We ran SCAN+rVV10 on ordered Sn0.5Ge0.5Se (space group P-1, no. 2) and found that its volume per atom is 24 Å³/atom.
In experiments on Sb2S3 (Pnma) at ambient pressure, the volume is 24.36 Å³/atom (diffraction). When antimony(III) sulfide (Sb2S3) (space group R-3c, no. 167) (at 1 GPa) is calculated with r2SCAN, the volume per atom is 26 Å³/atom.
Experimentally, YSe (Fm-3m) has a volume of 23.19 Å³/atom (diffraction). We ran PET-OMat-S (machine-learned potential) on rock-salt yttrium monoselenide (space group Fm-3m, no. 225) and found that its volume per atom is 24 Å³/atom.
When InN (P63mc) at ambient pressure is measured, the volume is 15.39 Å³/atom (diffraction). When rock-salt indium(III) nitride (at 1 GPa) is calculated with HSE06, the volume per atom is 12 Å³/atom.
When ordered SrSe0.25Te0.75 (space group Cmmm, no. 65) (+1.2% uniaxial strain parallel to [100]) is calculated with PET-MAD-S 1.6 (machine-learned potential), the volume per atom is 36 Å³/atom.
When NbCo3 (space group I4/mmm, no. 139) (at 1.5 GPa) is calculated with MACE-MPA-0 (machine-learned potential), the volume per atom is 12 Å³/atom.
When InAl2Ga2Sb5 (space group Cm, no. 8) (ordered Imm2 structure) is calculated with HSE06, the volume per atom is 30 Å³/atom.
We ran r2SCAN on Mo6SnPb (space group Pm-3, no. 200) (under biaxial strain of -1.5% in the (001) plane) and found that its volume per atom is 17 Å³/atom.
When lanthanum diantimonide (LaSb2) (space group P4/nmm, no. 129) is calculated with r2SCAN (remark: doubtful: it relaxed to a cell whose proportions differ from the given one's by over 8%), the volume per atom is 31 Å³/atom.
We ran HSE06 on Heusler Co2FeGe and found that its volume per atom is 12 Å³/atom.
We ran PBEsol on Hf6SnBi2 (space group P-62m, no. 189) (P-62m configuration, 50% heteroatomic pairs) and found that its volume per atom is 22 Å³/atom.
When TaCu (space group P4/mmm) is calculated with PET-OMat-S (machine-learned potential), the volume per atom is 15 Å³/atom.
We ran r2SCAN on Ag2CdGeS3Te (space group Cm, no. 8) and found that its volume per atom is 25 Å³/atom.
When Cd4HgSe2Te3 (space group R3m, no. 160) (+3.6% uniaxial strain parallel to [11-20]) is calculated with r2SCAN, the volume per atom is 33 Å³/atom.
We ran PBEsol on TiPtGe2 (space group Pmc21, no. 26) (+3% uniaxial strain parallel to [010]) and found that its volume per atom is 16 Å³/atom.
When La4PdPt3Si4 (space group C2, no. 5) (under biaxial strain of +1% in the (001) plane) is calculated with PBEsol, the volume per atom is 22 Å³/atom.